At the r2SCAN level, a two-dimensional crystal of ordered TaTe1.5Se0.5 shows an average DOS within approximately ±0.2 eV of the Fermi level of 0.631 states/eV per atom. According to PET-OMat-S (machine-learned potential), ordered Ge1.5Sn1.5N4 [P-6] (remark: without LO-TO splitting) has a highest optical phonon frequency at Γ of 811 1/cm. Experiment gives BrSSb (Pnma) a volume of 26.01 Å³/atom (diffraction). According to PET-MAD-S 1.6+D3(BJ) (machine-learned potential), BrSSb [Pnma] has a mean atomic volume of 27 A^3/atom. According to GW (G0W0 from PBE), zinc-blende CGe (+1% (001) biaxial strain) has a calculated band-gap energy of 2.1 eV. According to PBE, In2LaNi [Cmcm] has a highest spin magnetic moment among all atomic sites of 0.000 μB. At the SevenNet-l3i5 (machine-learned potential) level, MgO3Os [R-3] (remark: doubtful: it relaxed to a cell whose proportions differ from the given one's by over 8%) shows a mean atomic volume of 11 A^3/atom. At the PBE level, ScIn2GaO6 [R3] shows a mean atomic volume of 12 A^3/atom. According to PET-MAD-S 1.6 (machine-learned potential), Al3C3Lu [P63/mmc] (lattice parameters set to ScAl3C3 values) has a C44 of 165.6 GPa, a polycrystalline Poisson's ratio ν (Hill average) of 0.167, a v_L (polycrystal) of 7.969 km/s, a speed of sound (shear waves, polycrystal) of 5.040 km/s and a θ_D from the mean sound velocity of 728.8 K. According to PBE0@PBE, CdSSe3Zn3 [R3m] (-2% [1-100] uniaxial strain) has a calculated smallest direct gap of 2.756 eV. At the PET-OMAD-S+D3(BJ) (machine-learned potential) level, Sn3S4Se2 [Cm] (-2.25% biaxial strain in the (001) plane) shows an E_strain of 9.740 meV/atom and a direction-averaged in-plane stress σ_ip (positive for tension) of -3.340 GPa. Measurements on In2O3 (R-3c) find a volume of 12.61 Å³/atom (diffraction). At the LDA level, corundum-type In2O3 [R-3c] shows a mean atomic volume of 12 A^3/atom. According to PBEsol, CoNi3Si2 [P21/m] (+1.2% (001) biaxial strain) has an average DOS within approximately ±0.4 eV of the Fermi level of 0.519 states/eV per atom, an E_strain of 3.088 meV/atom and a direction-averaged in-plane stress σ_ip (positive for tension) of 3.939 GPa. In the lab, Cu (Fm-3m) shows a volume of 11.83 Å³/atom (diffraction). At the r2SCAN level, Cu [Fm-3m] shows a mean atomic volume of 11 A^3/atom. According to rigid-ion Morse (force field), ordered Sn0.5Ge0.5O2 [Cmmm] (-1.5% [001] uniaxial strain) has an E_strain of 2.869 meV/atom and a uniaxial stress σ (positive in tension) of -5.809 GPa. According to EAM (force field), FeNi [R-3m] (+1.5% (0001) biaxial strain) has an E_strain of 4.948 meV/atom and a direction-averaged in-plane stress σ_ip (positive for tension) of 4.500 GPa. According to WC, ScAl3N4 [P-43m] (on the lattice of GaAl3N4) has a harmonic mean of the directional hole effective masses of 1.824 m0. According to PET-OMAD-S (machine-learned potential), SiGe [Cm] has a ΔE relative to the I212121 configuration of 0.229 meV/atom. According to r2SCAN, a two-dimensional crystal of GeS (uniaxial strain ε_xx = +1.5%, x ∥ shortest lattice vector) has a lowest zone-center optical phonon frequency (negative if imaginary) of 99.08 1/cm. Experimentally, Cl3La (P63/m) has a band gap of 7.0 eV. At the PBE+D3 level, Cl3La [Fm-3m] shows a calculated band-gap energy of 2.5 eV. At the PBEsol level, HfMoSe5 [I4mm] (at 3 GPa) shows a (V − V_0)/V_0 of -8.323 %. According to PBEsol, AgGa4 [P-6m2] has a density ρ of 7.422 g cm⁻³, a mean nearest-neighbour distance of 2.826 Å, a lattice constant a of 2.972 Å, a unit-cell parameter c of 22.62 Å and an average of the 12 shortest interatomic distances from the Ga site of 2.912 Å. At the PBEsol level, Ge4PtSe2Te3 [Cm] shows an average of the 6 shortest interatomic distances from the Pt site of 2.737 Å. According to HSE06@PBE, LiC [Immm] (+4.5% biaxial strain in the (001) plane, other dimensions held) has a calculated band-gap energy of 4.8 eV. At the PBE level, HfTiN2 [Pmmn] shows a θ_D from the mean sound velocity of 575.4 K.